Crystal & Symmetry & System & Method & Remark & Result & measured \\
\hline
Pb2SSe & - & two-dimensional structure, -1% in-plane uniaxial strain perpendicular to the shortest lattice vector & DFT-LDA & doubtful & ionization energy 4.66 eV & - \\
Hf3Zr2N5 & R-3m & - & PET-OMAD-S (machine-learned potential) & - & lowest optical phonon at the zone centre (negative if imaginary) 83.32 cm⁻¹ & - \\
Pd2Au & Immm & - & DFT (PBE) & - & volume 16.2 Å³/atom & - \\
ZrSi2GeO8 & P-1 & - & r2SCAN meta-GGA & - & hole mass (harmonic mean over directions) 1.621 m_e & - \\
GaPb3 & Fm-3m & - & DFT (PBEsol) & - & formation energy 0.09 eV/atom & - \\
Bi3SbTe6 & R3m & - & PBE+D3(BJ) & - & lattice constant a 4.358 Å; lattice constant c 60.31 Å; density 7.603 g/cm³; mean distance to the nearest neighbour 3.084 Å; shortest distance from Te to its first shell of neighbours 3.019 Å; longest distance from Te to its first shell of neighbours 3.239 Å & - \\
MgSiO3 & Cm & - & DFT (PBE) & - & lattice constant a 13.26 Å; lattice constant b 2.813 Å; lattice constant c 5.854 Å; density 3.120 g/cm³; mean distance to the nearest neighbour 1.751 Å; β of the conventional cell 101.8 ° & MgSiO3 (enstatite, Pbca): density = 3.2 g/cm³ (approximate value) \\
Ta3W2C5 & I4/mmm & -0.8% biaxial strain in the (001) plane & PET-OMAD-S (machine-learned potential) & - & energy relative to the unstrained cell 3.157 meV/atom; mean in-plane stress, positive in tension -6.036 GPa & - \\
RbAsF6 & R-3 & - & PET-MAD-S 1.6 (machine-learned potential) & - & volume 15.0 Å³/atom & - \\
Ti6CN5 & P2/m & +3% uniaxial strain along [010], other dimensions held & DFT (PBEsol) & - & energy relative to the unstrained cell 13.41 meV/atom; uniaxial stress, positive in tension 15.16 GPa & - \\
PbGeP2 & P3m1 & -3.6% biaxial strain in the (0001) plane & r²SCAN+D3(BJ) & - & energy relative to the unstrained cell 31.11 meV/atom; mean in-plane stress, positive in tension -5.348 GPa & - \\
cubic SrTiO3 & Pm-3m & - & DFT (PBE) & without LO-TO splitting & highest zone-center phonon frequency 509 cm-1 & highest zone-centre phonon = 546 cm⁻¹ (cubic perovskite, earlier experimental reports) \\
Hg2SSe & R-3m & - & DFT-LDA & doubtful: it includes the strain energy of another functional's geometry & formation energy -0.11 eV/atom & - \\
NiW & P4/mmm & - & r2SCAN meta-GGA & - & formation energy 0.12 eV/atom & - \\
CoBC & P-6m2 & - & MACE-MPA-0 (machine-learned potential) & - & volume 7.4 Å³/atom & - \\
NaLiV4O10 & Pm & - & PBE+U & - & lattice constant a 5.030 Å; lattice constant b 3.606 Å; lattice constant c 11.54 Å; β of the conventional cell 92.30 ° & - \\